Computed values

Task: estimate the DFT-r2SCAN result for PbZrO4 in No. 109.
Answer: volume 14 Å³ per atom

Q: What does DFT-r2SCAN give for a neutral Sc monovacancy (V_Sc) (next to 2 Ge, 3 S and 1 Sc) in Sc4GeS2 in No. 11 (28 atoms/cell)?
A: The mean density of states in a window of roughly ±0.4 eV centred on EF is 0.585 states/eV per atom.

Task: estimate the DFT-r2SCAN result for the (010) surface of Ti3Nb in Amm2 (7.9 Å film).
Answer: vacuum work function 3.3 eV

Q: What does DFT-r2SCAN give for AgCu7Sr2As4 in No. 6 (middle impurity pair)?
A: The minimum Ag–Ag separation is 3.978 Å.

Task: estimate the DFT-r2SCAN result for Zn4CsP3 in No. 123.
Answer: cell parameter a 4.060 Å and c-axis lattice parameter 10.41 Å
In experiments on it, a = 4.085, c = 10.333 Å (200 K, diffraction).

Q: What does DFT-r2SCAN give for the neutral Ir self-interstitial (Ir_i) in Zn2IrY8 in No. 2 (33 atoms/cell)?
A: The maximum atomic displacement in the host lattice is 1.971 Å.

Task: estimate the DFT-HSE06 result for Bi-site Te (Te_Bi) in BiNa2Cs in No. 164 (1-in-8 replacement) (remark: doubtful: it includes the strain energy of another functional's geometry).
Answer: energy of substitution -1.4 eV

Task: estimate the SCC-DFTB (tight binding) result for the (11-20) surface of 4H-Ag in P63/mmc (4.3 Å film).
Answer: surface energy γ 1.3 J/m2
When Ag (Fm-3m) is measured, the mean surface energy is 1.14 J/m² (crystal-vapor).

Task: estimate the rigid-ion Morse (force field) result for Ti3Ca2O8 in No. 12.
Answer: volume 13 Å³ per atom

Q: What does DFT-r2SCAN give for Se-site As (As_Se) (site 1 of 8) in TlSbSe2 in No. 1 (1-in-16 replacement)?
A: The energy of substitution is 1.5 eV.

Task: estimate the DFT-HSE06 result for Mn substituting for Co in Ir2Co in C2/m (25% Mn).
Answer: mean density of states in a window of roughly ±0.4 eV centred on EF 0.585 states/eV per atom, spin polarization around the Fermi energy 4.35 %, cell spin magnetic moment 10.25 Bohr magnetons and largest on-site spin moment 3.839 Bohr magnetons

Task: estimate the r²SCAN+rVV10 result for O-site N (N_O) (site 3 of 4) in Fe4Bi2O9 in No. 55 (1-in-18 replacement) (remark: not the ground state).
Answer: cell spin magnetic moment 37 Bohr magnetons and largest on-site spin moment 4.072 Bohr magnetons

Q: What does DD-r²SCANH give for NaLiO2 in Cmmm?
A: The calculated bandgap is 6.9 eV.

Q: What does DFT-r2SCAN give for the (110) OsLaRa2O6 surface in No. 225 (9.1 Å thick) (remark: not the ground state)?
A: The surface energy γ is 1.3 J/m2.

Task: estimate the DFT-PBEsol result for Hf5AlPb2 in I4/mcm.
Answer: bulk modulus K 118 GPa

Q: What does DFT-HSE06 give for a (001) slab of ZrO2 (zirconium dioxide) in No. 12 (13.0 Å thick)?
A: The calculated bandgap is 5.7 eV.
Experiment gives bulk ZrO2 (phase not stated) a band gap of 5.8 eV (indirect).

Q: What does HSEsol give for the (110) La5Ca surface in No. 123 (7.7 Å thick)?
A: The calculated bandgap is 0.0 eV.

Task: estimate the DFT-HSE06 result for the (100) AlIn4PSb4 surface in No. 44 (4.4 Å thick).
Answer: E_vac − E_CBM 3.6 eV

Q: What does DFT-HSE06 give for the (001) VHfO4 surface in No. 47 (10.0 Å thick) (remark: doubtful)?
A: The calculated bandgap is 1.6 eV.

Q: What does r²SCAN+rVV10 give for a sheet of Nb2MnS6 in No. 12 (layer number N = 1) (remark: not the ground state)?
A: The ΔHf is -1.0 eV/atom.

Q: What does MACE-MPA-0 (machine-learned potential) give for the (100) Zn2CdMgO4 surface in No. 119 (8.8 Å thick)?
A: The surface energy γ is 0.5 J/m2.

Q: What does DFT-PBEsol give for Ti-site Na (Na_Ti) in ilmenite-type zinc metatitanate in No. 148 (1-in-8 replacement)?
A: The energy of substitution is 10.3 eV.

Q: What does DFT-HSE06 give for As-site P (P_As) (next to 4 Y and 2 Zr) in ZrY3As4 in No. 65 (1-in-16 replacement)?
A: The energy of substitution is -0.2 eV.

Q: What does vdW-DF-cx give for the (100) Pt4Rh3Cr2 surface in No. 12 (8.1 Å thick) (remark: not the ground state; doubtful)?
A: The mean density of states in a window of roughly ±0.2 eV centred on EF is 1.427 states/eV per atom, the spin polarization around the Fermi energy is 34.72 % and the largest on-site spin moment is 3.116 Bohr magnetons.